Computed values

Within bond-order (force field), CdTe (+1.6% [110] uniaxial strain, lateral dimensions fixed) is found to have an elastic strain energy of 1.621 meV atom⁻¹ and a uniaxial stress (tension positive) of 0.945 GPa.

Within DFT (PBEsol), Ti2ZrMoN4 in P-6m2 is found to have a compression modulus of 287 GPa.

Within optB88-vdW, Fe5Sn in #164 is found to have a cell volume per atom of 12.9 A^3/atom.

zinc-blende HgSe in #216 ((111) biaxial strain, ε = -2%) was studied in DFT (PBEsol), where its cell volume per atom equals 28.3 A^3/atom. Experimentally, unstrained HgSe (F-43m) has a volume of 28.07 Å³/atom (diffraction).

Within TM, Ta3CN2 in Amm2 (remark: doubtful: it includes the strain energy of another functional's geometry) is found to have a formation enthalpy of -0.95 eV per atom.

Sc2AuGa3 in #156 was studied in OFR2, where its theoretical bandgap energy equals 0.00 eV.

Pb3CGe2 in #119 was studied in MACE-MPA-0 (machine-learned potential), where its lowest Γ-point phonon frequency excluding acoustic modes (imaginary reported as negative) equals 37.54 1/cm.

SrAg2SiS3Se in P1 was studied in hybrid DFT (HSE06), where its lowest Γ-point phonon frequency excluding acoustic modes (imaginary reported as negative) equals 23.41 1/cm.

LaPtAlSi2 in I4mm was studied in DFT (PBEsol), where its elastic stiffness coefficient c33 equals 203.5 GPa, its elastic stiffness coefficient c44 equals 66.53 GPa, its intraband plasma frequency ω_p (isotropic average) equals 4.599 eV, its intraband plasma energy for polarisation parallel to the basal plane equals 4.996 eV, its ω_p ∥ c equals 3.680 eV and its product of resistivity and electron mean free path, averaged over directions equals 15.70 10⁻¹⁶ Ω m².

Within PBEsol+D3(BJ), chalcopyrite CuInS2 is found to have a theoretical bandgap energy of 0.00 eV. When it is measured, the band gap is 1.53 eV (chalcopyrite).

Within DFT (PBEsol), CoRh2Ni in #119 is found to have a formation enthalpy of 0.06 eV per atom.

Within DFT (LDA), FeNiCu2 in #119 is found to have a net magnetization of 0.85 Bohr magnetons per atom.

POCl in P4/nmm was studied in r²SCAN+D4, where its theoretical bandgap energy equals 1.19 eV.

Within HISS, NaBaAgSnSe4 in #82 is found to have a theoretical bandgap energy of 2.17 eV.

TeBr3 in Cm (at 0.5 GPa) was studied in optB88-vdW, where its cell volume per atom equals 33.6 A^3/atom.

Within hybrid DFT (HSE06), NbRhPb in #216 (remark: without LO-TO splitting) is found to have an ω_max(Γ) of 212 1/cm.

TaHf2AlB8 in #191 (using the TaNb2AlB8 cell parameters) was studied in MS2, where its D(E) averaged from about 0.4 eV below to about 0.4 eV above E_F equals 0.173 states/eV per atom.

Within DFT (r2SCAN), NaCl2F in #123 (remark: doubtful: two programs disagree under PBEsol) is found to have an ε_s of 8.2.

Within SevenNet-l3i5 (machine-learned potential), cubic antiperovskite Sr3SiO in #221 is found to have a formation enthalpy of -1.30 eV per atom.

Within mBEEF, Ca4PAsBr2 in #10 is found to have a theoretical lowest direct bandgap of 2.068 eV.

Within hybrid DFT (HSE06), IrSbTe in #198 is found to have a cell volume per atom of 21.9 A^3/atom.

In5AlAs3Sb3 in #156 was studied in DFT (LDA), where its cell volume per atom equals 29.7 A^3/atom.

LaFeGa5 in P4/mmm was studied in hybrid DFT (HSE06) (remark: not the ground state; doubtful), where its theoretical bandgap energy equals 0.00 eV.

Within DFT (LDA), Zr4ZnSn in #97 is found to have a D(E) averaged from about 0.2 eV below to about 0.2 eV above E_F of 1.118 states/eV per atom.

Within PET-OMAD-S+D3(BJ) (machine-learned potential), RbCu2VS4 in #40 is found to have a formation enthalpy of -0.89 eV per atom.

YTiB4 in Pmmm (1 + 1 superlattice) was studied in DFT (r2SCAN), where its ρ equals 4.811 g/cm³, its nearest-neighbor distance averaged over all atoms equals 2.017 Å, its cell parameter a equals 3.152 Å, its b-axis length equals 3.538 Å, its cell length c equals 5.571 Å and its mean separation ⟨d⟩ between yttrium and its 12 closest neighbors equals 2.604 Å.

Within DFT (PBEsol), NaCl2 in I4/mmm is found to have a theoretical bandgap energy of 2.60 eV.

Within BLYP, La3HfSc2Ga6 in #65 (remark: doubtful: it includes the strain energy of another functional's geometry) is found to have an energy relative to the composition-weighted average of LaScGa2 and LaHfGa2 in their P4/mmm forms of -1.681 meV atom⁻¹.

Cs2SnHgBr6 in #148 ((0001) biaxial strain, ε = +2.4%) was studied in MACE-MPA-0+D3(BJ) (machine-learned potential), where its elastic strain energy equals 4.321 meV atom⁻¹ and its average in-plane stress (tensile positive) equals 0.776 GPa.

Within PET-OMAD-S (machine-learned potential), Y2RuSi2 in #127 is found to have a formation enthalpy of -0.83 eV per atom.

RbLi2P in #166 was studied in DFT (r2SCAN), where its m_e* equals 0.27 m₀.

Within DFT (PBEsol), K2O in #136 (remark: doubtful) is found to have a mean electronic dielectric constant ε_∞ of 3.609 and a directionally averaged long-wavelength refractive index of 1.900.